When CdZn2Te3 (space group No. 20) ((100) plane strained biaxially by +2.25%) is calculated with HSE06@PBE, the calculated lowest direct bandgap is 1.573 eV. We ran PBE on TiMoCN (space group No. 160) and found that its cell volume per atom is 10 Å3/atom. When TiPtSi (space group No. 216) ((001) plane strained biaxially by -1.6%) is calculated with PBE, the strain energy per atom is 5.577 meV/atom and the ⟨σ∥⟩ (tension positive) is -3.277 GPa. We ran PBE on YSc6InN8 (space group Pmm2) (+1.5% biaxial strain in the (001) plane, other dimensions held) and found that its effective mass of electrons is 0.29 mₑ. We ran Stillinger-Weber (force field) on ZnHgSSe (space group No. 160) ((0001) in-plane biaxial strain of +1%, no out-of-plane cell relaxation) and found that its strain energy per atom is 2.456 meV/atom and its ⟨σ∥⟩ (tension positive) is 1.608 GPa. When KScTi2O6 (space group No. 38) is calculated with MACE-MPA-0 (machine-learned potential) (remark: without LO-TO splitting), the maximum zone-center phonon frequency (no LO-TO splitting) is 789 cm^-1. When Cd2Ta2O7 (space group No. 227) is calculated with MACE-MPA-0 (machine-learned potential), the compression modulus is 164 GPa. When ZnB4Ge (space group No. 47) is calculated with TPSS (remark: doubtful: it includes the strain energy of another functional's geometry), the E_form is 0.4 eV atom⁻¹. When InBNAs (space group No. 160) is calculated with PBEsol, the E_form is -0.1 eV atom⁻¹. When CoWP (space group Pnma) (-1.5% biaxial strain in the (001) plane) is calculated with WC, the cell volume per atom is 12 Å3/atom. When In6P5As (space group No. 6) is calculated with PBEsol+D3(BJ) (remark: doubtful: it includes the strain energy of another functional's geometry), the E_form is -0.1 eV atom⁻¹. We ran PET-OMAD-S (machine-learned potential) on YSc2GaN4 (space group No. 139) (remark: without LO-TO splitting) and found that its maximum zone-center phonon frequency (no LO-TO splitting) is 522 cm^-1. We ran PBE on SnO2 (space group No. 137) (same cell size and shape as ZrO2) (remark: without LO-TO splitting) and found that its maximum zone-center phonon frequency (no LO-TO splitting) is 677 cm^-1. In the lab, unstrained SnO2 (rutile, P42/mnm) shows a highest zone-centre phonon of 776 cm⁻¹ (single crystal, B2g, Raman). We ran GFN1-xTB (tight binding) on PbSi5C2Ge4 (space group No. 6) and found that its compression modulus is 46 GPa. We ran PBE on WS3 (space group No. 191) and found that its cell volume per atom is 28 Å3/atom. When K2TaSbO6 (space group No. 225) is calculated with PBE, the elastic Debye temperature θD is 615.8 K. We ran PET-OMAD-S (machine-learned potential) on AgCu11Al4 (space group No. 115) ((001) plane strained biaxially by +1%) and found that its cell volume per atom is 12 Å3/atom. We ran PBEsol on RbOH (space group No. 11) and found that its calculated energy gap is 2.8 eV. When NiCuAl3 (space group No. 156) is calculated with PBE, the DOS near EF (about ±0.2 eV) is 0.203 states/eV per atom, the Drude plasma energy ħω_p averaged over directions is 5.668 eV, the ħω_p,ab is 5.957 eV, the Drude plasma energy ħω_p along the c axis is 5.038 eV, the orientationally averaged ρλ figure of merit is 14.39 10⁻¹⁶ Ω m² and the ρ0λ within the basal plane is 13.14 10⁻¹⁶ Ω m². We ran PBEsol on Bi2O2Se (space group I4/mmm) and found that its calculated lowest direct bandgap is 1.440 eV. We ran PBE on Ni2CuSn (space group R3m) (+1% biaxial strain in the (0001) plane) and found that its DOS near EF (about ±0.2 eV) is 0.515 states/eV per atom. When TaSbMo2O11 (space group No. 160) is calculated with PBE, the reciprocal of the direction-averaged inverse hole effective mass is 2.434 mₑ. We ran LDA on TaSbO5 (space group No. 6) ((100) plane strained biaxially by -1.6%) and found that its cell volume per atom is 13 Å3/atom. When orthorhombic ZnGeN2 ((001) in-plane biaxial strain of +3%, no out-of-plane cell relaxation) is calculated with PBEsol, the reciprocal of the direction-averaged inverse hole effective mass is 0.363 mₑ and the ⟨σ∥⟩ (tension positive) is 11.63 GPa. We ran r2SCAN on an isolated sheet of SnO (uniaxial strain of -0.5% parallel to the shortest primitive vector) and found that its mean nearest-neighbor separation is 2.223 Å, its thickness between the outermost atoms is 2.354 Å, its shortest Sn nearest-neighbour distance is 2.223 Å, its maximum distance from Sn to its first-shell neighbors is 2.228 Å and its in-plane strain perpendicular to the loading direction is 0.518 %. When MgSnN2 (space group No. 160) is calculated with PET-OMAD-S (machine-learned potential), the compression modulus is 120 GPa. When Mn3CuO4 (space group No. 166) is calculated with PBEsol, the DOS near EF (about ±0.2 eV) is 0.475 states/eV per atom, the spin polarization near the Fermi level is 53.85 % and the highest spin magnetic moment among all atomic sites is 3.675 μ_B. When zinc blende TaC is calculated with PET-OMat-S (machine-learned potential), the cell volume per atom is 14 Å3/atom. Experimentally, TaC (Fm-3m) has a volume of 11.04 Å³/atom (diffraction). We ran PBE+D3(BJ) on Cd2AsBr (space group No. 156) (remark: doubtful: the cell is unstable against strain in DFT) and found that its elastic stiffness constant C11 is 40.53 GPa, its elastic stiffness constant C12 is 53.51 GPa, its elastic stiffness constant C13 is 13.47 GPa, its elastic stiffness constant C33 is 35.98 GPa and its elastic stiffness constant C44 is 3.54 GPa. When Pt2PdNiGe4 (space group No. 6) (at p = 4.5 GPa) is calculated with optB88-vdW, the DOS near EF (about ±0.2 eV) is 0.300 states/eV per atom. We ran PBEsol on Mg5S3Se2 (space group R3m) and found that its theoretical density is 2.608 g/cm3, its mean nearest-neighbor separation is 2.475 Å, its lattice parameter a is 4.081 Å, its cell parameter along the c axis is 49.75 Å and its mean distance between the magnesium site and the 4 closest atoms is 2.496 Å. We ran PBE on an isolated sheet of Fe2AsCl and found that its DOS near EF (about ±0.2 eV) is 0.454 states/eV per atom, its spin polarization near the Fermi level is 37.15 % and its highest spin magnetic moment among all atomic sites is 2.309 μ_B.